Computed values

Task: estimate the GGA-PBEsol result for a neutral phosphorus antisite on the aluminum site (site 1 of 5) in Al4P3As (space group Amm2, No. 38) (simulation box of 32 atoms).
Answer: theoretical widest band gap in the vicinity of the Fermi level 0.613 eV and theoretical energy gap between occupied and unoccupied states 0.000 eV

Task: estimate the HSE result for Sb substituting for Te in SrLaAgSTe2 (space group Cmcm) (1 in 12) (remark: doubtful).
Answer: theoretical widest band gap in the vicinity of the Fermi level 0.769 eV, total spin moment per cell 1 μ_B and max. atomic spin moment m_s 0.359 μ_B

Task: estimate the HSE result for a neutral selenium vacancy (next to 2 Cd, 2 Pb and 2 Sn) in Pb3CdSn2Se6 (space group P1, No. 1) (simulation box of 24 atoms).
Answer: theoretical widest band gap in the vicinity of the Fermi level 0.771 eV and theoretical energy gap between occupied and unoccupied states 0.771 eV

Task: estimate the HSE06+D3(BJ) result for V substituting for Pt in 1T-PtS2 (space group P-3m1) (16.7% V) (remark: doubtful: the moment doesn't fit the electron count, so bands are partly filled on this k-mesh).
Answer: theoretical widest band gap in the vicinity of the Fermi level 0.707 eV, theoretical energy gap between occupied and unoccupied states 0.000 eV, total spin moment per cell 1.444 μ_B and max. atomic spin moment m_s 1.823 μ_B
In the lab, undoped PtS2 (P-3m1) shows a band gap of 0.95 eV.

Task: estimate the HSE12 result for nitrogen replacing arsenic (next to 2 B) in In2GaBAs4 (space group Pmm2, No. 25) (1 in every 16 substituted).
Answer: theoretical widest band gap in the vicinity of the Fermi level 0.733 eV

Task: estimate the HSE result for a neutral Li interstitial in Mg4SnSiO8 (space group P3m1) (42-atom cell).
Answer: theoretical widest band gap in the vicinity of the Fermi level 4.471 eV and theoretical energy gap between occupied and unoccupied states 0.000 eV

Q: What does HSE give for nickel replacing boron in BaBOF3 (space group P21/c, No. 14) (1 in every 8 substituted)?
A: The theoretical widest band gap in the vicinity of the Fermi level is 3.722 eV, the theoretical energy gap between occupied and unoccupied states is 3.592 eV, the total spin moment per cell is 3 μ_B and the max. atomic spin moment m_s is 2.080 μ_B.

Q: What does HSE give for rhodium replacing indium in chalcopyrite silver indium sulfide (1 in every 8 substituted) (remark: doubtful: a hybrid seldom loses a moment, so this one has probably kept a false state from its start)?
A: The theoretical widest band gap in the vicinity of the Fermi level is 0.625 eV, the theoretical energy gap between occupied and unoccupied states is 0.000 eV, the total spin moment per cell is 0.000 μ_B and the max. atomic spin moment m_s is 0.000 μ_B.
In the lab, undoped AgInS2 (I-42d) shows a band gap of 1.87 eV (300 K).

Q: What does HSE give for a neutral Se-on-S antisite (site 2 of 5) in a sheet of Hf2TiS5Se (27-atom cell)?
A: The theoretical widest band gap in the vicinity of the Fermi level is 1.308 eV and the theoretical energy gap between occupied and unoccupied states is 1.308 eV.

Q: What does HSE give for a neutral aluminum antisite on the arsenic site in Ga3AlP2As2 (space group Cmm2, No. 35) (simulation box of 32 atoms) (remark: doubtful: the moment doesn't fit the electron count, so bands are partly filled on this k-mesh)?
A: The theoretical widest band gap in the vicinity of the Fermi level is 0.514 eV, the theoretical energy gap between occupied and unoccupied states is 0.000 eV, the total spin moment per cell is 0.500 μ_B and the max. atomic spin moment m_s is 0.083 μ_B.

Task: estimate the vdW-DF-cx result for barium replacing cesium in Cs2MoCl4Br2 (space group I4/mmm, No. 139) (1 in every 8 substituted) (remark: doubtful: the result may have an error that comes from the set-up or the analysis).
Answer: theoretical widest band gap in the vicinity of the Fermi level 0.796 eV

Task: estimate the HISS result for a neutral magnesium antisite on the cadmium site (site 2 of 2) in Mg2CdZnO4 (space group Pm, No. 6) (simulation box of 32 atoms).
Answer: theoretical widest band gap in the vicinity of the Fermi level 3.720 eV and theoretical energy gap between occupied and unoccupied states 3.720 eV

Q: What does HSE give for Li2BeSiTe4 (space group I-4)?
A: The theoretical widest band gap in the vicinity of the Fermi level is 2.203 eV and the theoretical energy gap between occupied and unoccupied states is 2.203 eV.

Q: What does HSEsol give for P substituting for Se (site 1 of 2) in a sheet of ZrSe2I2 (1 in 12)?
A: The theoretical widest band gap in the vicinity of the Fermi level is 1.070 eV, the theoretical energy gap between occupied and unoccupied states is 1.070 eV, the total spin moment per cell is 1 μ_B and the max. atomic spin moment m_s is 0.170 μ_B.

Task: estimate the GGA-PBEsol result for yttrium replacing strontium in Sr2GdNbO6 (space group P21/c, No. 14) (12.5% Y doping).
Answer: theoretical widest band gap in the vicinity of the Fermi level 3.089 eV and theoretical energy gap between occupied and unoccupied states 0.000 eV

Q: What does DD-r²SCANH give for Pb2ZrTiO6 (space group R3m)?
A: The theoretical widest band gap in the vicinity of the Fermi level is 4.233 eV and the theoretical energy gap between occupied and unoccupied states is 4.233 eV.

Task: estimate the DD-RSH-CAM result for a neutral hydrogen interstitial defect in Ba2AuP (space group R-3m, No. 166) (simulation box of 28 atoms).
Answer: theoretical widest band gap in the vicinity of the Fermi level 0.945 eV, total spin moment per cell 1 μ_B and max. atomic spin moment m_s 0.013 μ_B

Q: What does revPBE0 give for strontium replacing potassium in KNaC2 (space group Pnma, No. 62) (1 in every 8 substituted)?
A: The theoretical widest band gap in the vicinity of the Fermi level is 4.363 eV, the theoretical energy gap between occupied and unoccupied states is 1.055 eV, the total spin moment per cell is 1 μ_B and the max. atomic spin moment m_s is 0.130 μ_B.

Task: estimate the GGA-PBEsol result for a neutral Se vacancy in Cd6SSe2Te3 (space group C222) (24-atom cell).
Answer: theoretical widest band gap in the vicinity of the Fermi level 0.881 eV and theoretical energy gap between occupied and unoccupied states 0.881 eV

Task: estimate the TASK result for Ga3AlP3As (space group Pmm2, No. 25).
Answer: theoretical widest band gap in the vicinity of the Fermi level 2.274 eV and theoretical energy gap between occupied and unoccupied states 2.274 eV

Task: estimate the BLYP result for a neutral zinc vacancy (site 1 of 2) in CdHgZnSe3 (space group P1, No. 1) (simulation box of 24 atoms).
Answer: theoretical widest band gap in the vicinity of the Fermi level 0.542 eV and theoretical energy gap between occupied and unoccupied states 0.000 eV

Q: What does revTPSS give for B5PAs3Sb (space group R3m)?
A: The theoretical widest band gap in the vicinity of the Fermi level is 0.375 eV and the theoretical energy gap between occupied and unoccupied states is 0.375 eV.

Q: What does DD-r²SCANH give for AlF3 (space group Pm-3m)?
A: The theoretical widest band gap in the vicinity of the Fermi level is 14.74 eV and the theoretical energy gap between occupied and unoccupied states is 14.74 eV.
Experimentally, AlF3 (R-3c) has a band gap of 11.0 eV (approximate value).

Task: estimate the HSE03 result for potassium replacing cesium in CsAuNH3 (space group C2/c, No. 15) (1 in every 8 substituted).
Answer: theoretical widest band gap in the vicinity of the Fermi level 0.772 eV and theoretical energy gap between occupied and unoccupied states 0.772 eV